DFT results

We ran rSCAN on LaO<sub>3</sub>Ti [P3m1] and found that its computed E<sub>g</sub> is 0.00 eV. In experiments on LaO3Ti (perovskite), the band gap is 0.2 eV (Mott insulator). When Fe3CdSn [R3m] (+1.5% biaxial strain in the (0001) plane) is calculated with DFT (PBE), the computed E<sub>g</sub> is 0.00 eV. When Zn2SSe [P3m1] (+4.5% biaxial strain in the (0001) plane) is calculated with WC, the computed E<sub>g</sub> is 1.20 eV. We ran HSE06@PBE on MoSe<sub>4</sub>W [P-6m2] ((0001)-plane biaxial strain: +1%) and found that its computed E<sub>g</sub> is 1.30 eV. As measured, Mo0.5W0.5Se2 (monolayer, P63/mmc) has an optical gap of 1.57 eV (monolayer, 300 K, photoluminescence). We ran HSE06 hybrid DFT on GeO<sub>4</sub>Ti [Cmmm] and found that its computed E<sub>g</sub> is 2.76 eV. When WMoSTe3 [P3m1] (-1% uniaxial strain along [1-100]) is calculated with HSE06@PBE, the computed E<sub>g</sub> is 0.89 eV. When O<sub>2</sub>Si [P6<sub>2</sub>22] ((0001)-plane biaxial strain: +1.5%) is calculated with GW (G0W0 from PBE), the computed E<sub>g</sub> is 8.62 eV. Experiment gives unstrained O2Si (phase not stated) a band gap of 9.0 eV (300 K). When GaInS<sub>2</sub> [P3m1] (at the lattice parameters of InGaSe<sub>2</sub>) is calculated with HSE06@PBE, the computed E<sub>g</sub> is 1.28 eV. When cubic CdTe is calculated with HSE06@PBE, the computed E<sub>g</sub> is 1.37 eV. In the lab, it shows a band gap of 1.45 eV (298 K). When CNa<sub>2</sub>O<sub>3</sub> [C2/m] is calculated with HSE06@PBE, the computed E<sub>g</sub> is 5.67 eV. When 4H-Ge ((0001)-plane biaxial strain: +2.4%) is calculated with GFN1-xTB (tight binding), the computed E<sub>g</sub> is 0.00 eV. We ran DFT-LDA on 8H-SZn [P6<sub>3</sub>mc] (-3% (0001) biaxial strain, out-of-plane dimension fixed) and found that its computed E<sub>g</sub> is 2.64 eV. As measured, unstrained SZn (8H, P63mc) has a band gap of 3.83 eV.